Rh3Pt12Cu (P4/mmm)
functional: r²SCAN
bulk modulus: 267 GPa

CoNi3 (P6_3/mmc)
functional: HSE12s
remark: doubtful: the cell isn't fully relaxed
density of states within about 0.4 eV of the Fermi level: 0.332 states/eV per atom
spin polarisation near the Fermi level: -25.89 %
largest spin moment on one atom: 2.182 μB
experiment: CoNi3 (alloy, Fm-3m): ordered moment 1.9 μB (for Co, neutron diffuse scattering)

TiNbMo2 (P4/mmm)
functional: DFT-LDA
density of states within about 0.4 eV of the Fermi level: 1.172 states/eV per atom

GaPdRhMg (F-43m), neutral V_Pd defect, 32-atom supercell
functional: r²SCAN
mean outward shift of the defect site's first shell of neighbours: -0.114 Å
largest shift of a host atom: 0.188 Å

ScGeTe (P4/nmm)
functional: HSEsol
computed band gap: 0.00 eV

Ru4YP2 (P4_2/mnm), Os_Ru defect, site fraction 1/16
functional: HSE
substitution energy: 0.49 eV

NbPo2H (R3m), freestanding sheet, 2 monolayers
functional: rev-vdW-DF2
electron affinity: 3.59 eV

Cu7Ag2 (R-3)
functional: r²SCAN
density of states within about 0.4 eV of the Fermi level: 0.284 states/eV per atom